First-principles data

Compound, Symmetry, Case, measured, Functional, Remark, Net magnetic moment [μB per atom]
γ′-Ni3Al, Pm-3m, "+3.6% biaxial strain in the (110) plane, other dimensions held", unstrained Ni3Al (Pm-3m): saturation moment per atom = 0.0563 μB (magnetization measurement), HISS, -, 0.32
GdSnC, P4/nmm, on the lattice of GdSnO, -, optB86b-vdW+U, -, 2.34
tetragonal TaVTi4Ga2, I4/mmm, -, -, r2SCAN, -, 0.07
TiBiTe2, P-6m2, -, -, LDA (VWN), -, 0.00
TaTiMn4, F-43m, -, -, r2SCAN, doubtful, 0.89
D03 Fe3Al, -, -, saturation moment per atom = 1.3 μB, r2SCAN+SOC, -, 1.87
rhombohedral Ni2Ag3, R-3m, fixed Pt2Ag3 cell, -, AM05, -, 0.12
tetragonal NaErO2, I4_1/amd, -, -, HSE06, -, 0.75
tetragonal CoFe, -, -, "CoFe (CsCl type (B2), Pm-3m): saturation moment per atom = 2.35 μB (atomically ordered)", r2SCAN, -, 0.58
tetragonal Sc3Co2Pd, P4/mmm, -, -, rVV10, -, 0.16
PrMnSi, P4/nmm, on the lattice of PrRhSi, -, EV93, -, 1.39
Pt7Ni2, P-31m, +2.4% biaxial strain in the (11-20) plane, -, EV93, -, 0.43
monoclinic Cu2CoCrO4, C2/m, "+2.4% equibiaxial strain in (001), other strain components zero", -, r2SCAN, "doubtful: the run may have ended in a false, metastable or unconverged electronic or spin state", 0.25
D022 VPt3, -, -, "saturation moment per atom = 0.025 μB (4.2 K, high-field magnetization to 150 kOe)", PBEsol, -, 0.12
CaFeOSe, P21, -, -, PBEsol+SOC, -, 0.00
tetragonal Mn2C, I4/mcm, -, -, LDA, -, 0.22
rhombohedral Na2MnSnBr6, R3, -, -, HSE06, -, 0.50
cubic CrS2, Pa-3, -, -, HISS, -, 0.67
K2NiF2Br2, C2/m, -, -, HSE06, -, 0.29
Mn2CoSn, F-43m, +2.4% uniaxial strain along [111], "unstrained Mn2CoSn (F-43m): saturation moment per atom = 0.745 μB (polycrystal, 5 K, SQUID)", HSE03, -, 2.31
orthorhombic TiMoPtNi, Pmmm, fixed VMoPtNi cell, -, LDA, -, 0.00
tetragonal IrWO4, I4_1md, -, -, PBEsol+SOC, -, 0.00
rhombohedral CrSbF6, R-3, under +1.5% shear between [1-100] and [0001], -, AM05+U, -, 0.38
tetragonal Mn2GeSiAs4, I-4, -, -, BLYP, not the ground state, 1.18
tetragonal Mn2CoZn, P4mm, ε_biax = +0.75% in the (100) plane, -, PBEsol, doubtful, 0.36
rhombohedral Ti2Co3Cu, R-3m, -, -, r2SCAN, doubtful, 0.40
orthorhombic MnPt2, Immm, -, -, TPSS, not the ground state, 1.27
rhombohedral Ba2SrRuSe6, R-3, -, -, HSE06, -, 0.40
tetragonal LiFeBr4, I-4, -, -, PBEsol+SOC, -, 0.83
cubic Ni7Hg, Fm-3m, -, -, PBEsol+SOC, -, 0.40
hexagonal Ta3Ti2CN4, P-6m2, -, -, r2SCAN-L, -, 0.13
rhombohedral V3Mo3Au2, R32, -, -, r2SCAN-L, -, 0.27